Calculated properties

| Compound | Symmetry | Case | Functional | Remark | Result | experiment |
|---|---|---|---|---|---|---|
| 3C-germanium carbide | - | P-on-C substitution (P(C)), 25% P doping | DFT (r2SCAN) | doubtful | net spin moment of the cell 0.456 μB; largest spin moment on one atom 0.040 μB | - |
| Ga₃AlP₄ | P3m1 | - | r2SCAN+D3(BJ) | - | theoretical widest gap near the Fermi level 1.858 eV; theoretical gap between filled and empty levels 1.858 eV | - |
| ScVC₂(101̄0) slab | R3̄m | 4.4 Å slab | DFT-PBE | - | surface energy 2.8 J/m2 | - |
| Li₂RhGa | F4̄3m | neutral Li vacancy (V(Li)) (next to 4 Ga and 4 Li), 32-atom cell, chemical potentials of the pure elements | PET-OMAD-S (machine-learned potential) | - | formation energy 1.1 eV | - |
| Sc₃BTl | Pm3̄m | - | DFT-PBEsol | - | volume 20 Å³/atom | volume = 18.47 Å³/atom (diffraction) |
| Ba₂MnO₃ | C2/c | - | DFT-PBE | not the ground state | volume 18 Å³/atom | Ba2MnO3 (Cc): volume = 17.88 Å³/atom (diffraction) |
| Co₂PtNi₄ | C2/m | - | MACE-MPA-0 (machine-learned potential) | - | volume 12 Å³/atom | - |
| Al₂AsSb(112̄0) slab | R3m | 10.5 Å slab | DFT-PBEsol | - | theoretical band gap 0.4 eV | - |
| SiC₃ | Imm2 | - | Tersoff (force field) | - | shear modulus (Hill average) 438.2 GPa; Young's modulus (Hill average) 1059 GPa; energy of mixing from Si and C in the P63/mmc structure 70.00 meV/atom; Poisson's ratio (Hill average) 0.208; Vickers hardness (empirical estimate) 66.17 GPa; longitudinal speed of sound in a polycrystal 19.39 km/s | - |
| LaCo₂As₂(101) slab | I4/mmm | 3.8 Å slab | rSCAN | - | net magnetic moment 0.5 μB/atom | - |
| MnP-type WP | Pnma | (001) surface, 12.5 Å film | DFT-PBEsol | - | surface energy 2.5 J/m2 | - |
| InGaAl₂N₄ | I4̄ | neutral Al vacancy (V(Al)) (site 1 of 2), cell size N_atoms = 32 | DFT-PBE | - | mean outward shift of the defect site's first shell of neighbours 0.243 Å; largest shift of a host atom 0.245 Å | - |
| NbMo | - | (010)-oriented film, ~9 Å slab cut parallel to {110} of the cubic parent structure, with Re occupying the outermost Mo sites | DFT-PBE | - | mean distance to the nearest neighbour 2.710 Å; height between the outermost atoms 6.957 Å; distance from a replaced site to the nearest atom of the rest of the film 2.633 Å | - |
| SnOS | P2₁3 | Zr-on-Sn substitution (Zr(Sn)), 1 out of 8 | PET-OMat-S (machine-learned potential) | - | substitution energy -5.0 eV | - |
| ZrTiC2 | P4/mmm | neutral C vacancy (next to 2 Ti and 4 Zr), 32-atom cell | DFT-PBE | - | mean outward shift of the defect site's first shell of neighbours 0.071 Å; largest shift of a host atom 0.135 Å | - |
| ScAlN₂(112̄0) slab | R3̄m | 4.5 Å slab | DFT (LDA) | doubtful: it includes the strain energy of another functional's geometry | surface energy 3.4 J/m2 | - |